DFT results

Q: What does PET-OMat-S+D3(BJ) (machine-learned potential) give for CsCdP (space group P4/nmm)?
A: The cell volume per atom is 29.0 Å^3/atom.

Q: What does OFR2 give for TiPdNiAl (space group F$\bar{4}$3m)?
A: The ΔE$_f$ is -0.66 eV per atom.

Q: What does LDA give for KCaIrH6 (space group F-43m)?
A: The computed smallest direct gap is 3.094 eV.

Task: estimate the r²SCAN result for HfZrN$_2$ (space group P$\bar{3}$m1).
Answer: length of lattice vector a 3.165 angstrom, lattice parameter c 10.91 angstrom, mass density 10.45 g/cm^3 and mean nearest-neighbour distance 2.273 angstrom

Task: estimate the HSE06 result for PtZn$_2$Ga (space group P4/mmm) (remark: doubtful).
Answer: ⟨v$_F$⟩ 11.94 10⁵ m/s

Task: estimate the TASK result for Mg$_2$PbSiP$_4$ (space group I$\bar{4}$) (on the lattice of Mg2PbSiAs4).
Answer: computed smallest direct gap 1.452 eV

Task: estimate the vdW-DF3-opt2 result for Y$_2$AuPd (space group Fm$\bar{3}$m).
Answer: cell volume per atom 21.9 Å^3/atom

Q: What does HSE06 give for ScCo$_4$Zn (space group F$\bar{4}$3m) (+1.5% uniaxial strain along [111])?
A: The magnetization M is 1.05 μ_B/atom.

Task: estimate the MACE-MPA-0 (machine-learned potential) result for TiMo$_3$Si$_2$C$_6$ (space group P3m1) (-0.75% uniaxial strain along [0001]).
Answer: E$_{strain}$ 0.276 meV atom⁻¹ and σ (uniaxial, tension positive) -1.030 GPa

Task: estimate the LDA result for BaLuO$_6$Br (space group P312) (at 9 GPa).
Answer: cell volume per atom 13.7 Å^3/atom

Q: What does r²SCAN give for Pt2Mo-type VNi$_2$ (+1.6% biaxial strain in the (010) plane)?
A: The cell volume per atom is 11.2 Å^3/atom.
Experiment gives unstrained VNi2 (Immm) a volume of 11.57 Å³/atom (diffraction).

Q: What does r²SCAN give for BaPb$_3$S$_4$ (space group Cmmm) (-0.8% uniaxial strain along [010]) (remark: without LO-TO splitting)?
A: The highest Γ-point phonon frequency is 254 1/cm.

Task: estimate the r²SCAN result for Mg$_4$S$_2$SeTe (space group R3m).
Answer: direction-averaged hole mass m$_h$ (harmonic mean) 0.499 m_0

Q: What does rSCAN give for CuPdAu$_7$ (space group P312) (remark: doubtful: it includes the strain energy of another functional's geometry)?
A: The ΔE$_f$ is -0.04 eV per atom.

Task: estimate the PBEsol result for TaMo2Pt (space group Ama2).
Answer: B$_0$ 270 GPa

Task: estimate the r²SCAN result for AuTlI$_2$Br$_2$ (space group C2/c) (remark: doubtful: it includes the strain energy of another functional's geometry).
Answer: ΔE$_f$ -0.55 eV per atom

Q: What does optB86b-vdW give for SrAlGaGe$_2$ (space group I$\bar{4}$m2)?
A: The cell volume per atom is 22.3 Å^3/atom.

Q: What does PBEsol give for KRbHgTe (space group F$\bar{4}$3m)?
A: The effective mass of electrons is 0.35 m_0.

Task: estimate the HSE06 result for Y$_2$S$_2$Se (space group Immm).
Answer: computed energy gap 2.75 eV

Q: What does r2SCAN+rVV10 give for TiHfTaGe6 (space group P2)?
A: The N(E) within ~0.2 eV of E$_F$ is 0.285 states/eV per atom.

Task: estimate the B1WC result for Bi2MoO6 (space group I-42m).
Answer: computed smallest direct gap 3.989 eV

Task: estimate the HSEsol result for Al$_3$NAs$_2$ (space group I$\bar{4}$m2) (at 4 GPa).
Answer: computed energy gap 1.04 eV

Q: What does r²SCAN give for Sr$_2$Ge (space group Fm$\bar{3}$m) (-1.5% uniaxial strain along [111])?
A: The E$_{strain}$ is 1.083 meV atom⁻¹ and the σ (uniaxial, tension positive) is -0.586 GPa.

Task: estimate the PBEsol result for FrRbSe$_3$S (space group Cm).
Answer: ΔE$_f$ -0.59 eV per atom

Q: What does RPA@r2SCAN give for NbRh$_2$ (space group Cmmm)?
A: The ΔE$_f$ is -0.51 eV per atom.

Task: estimate the WC result for InPbSb (space group P6$_3$mc).
Answer: VRH shear modulus G 16.60 GPa, polycrystalline Young's modulus (Hill) 43.41 GPa, elastic stiffness c11 55.27 GPa, elastic stiffness c12 32.23 GPa, elastic stiffness c13 29.22 GPa and elastic stiffness c33 47.77 GPa

Task: estimate the LDA+SOC result for Sr$_2$PdSe (space group R$\bar{3}$m).
Answer: direction-averaged hole mass m$_h$ (harmonic mean) 0.245 m_0

Q: What does HSE06 give for monoclinic Cs2Rb2HFBr2 (space group No. 10) (remark: doubtful: it includes the strain energy of another functional's geometry)?
A: The formation energy referenced to the P2/m phases of Rb$_4$HFBr$_2$ and Cs$_4$HFBr$_2$ is 11.79 meV atom⁻¹.

Q: What does LDA give for Cs$_2$BaMnBr$_6$ (space group P$\bar{3}$m1)?
A: The magnetization M is 0.50 μ_B/atom.

Q: What does r²SCAN give for infinite-layer SrCuO2 (space group P4/mmm) (+4.5% shear strain between [110] and [001])?
A: The mean nearest-neighbour distance is 2.106 angstrom, the smallest first-neighbour distance of strontium is 2.565 angstrom and the distance from Sr to its farthest first-shell neighbor is 2.647 angstrom.

Task: estimate the HSE06 result for LuPd (space group P21/m).
Answer: computed energy gap 0.00 eV

Task: estimate the PBEsol result for Li3NbO4 (space group I4/mmm) (at 3 GPa) (remark: without LO-TO splitting).
Answer: highest Γ-point phonon frequency 692 1/cm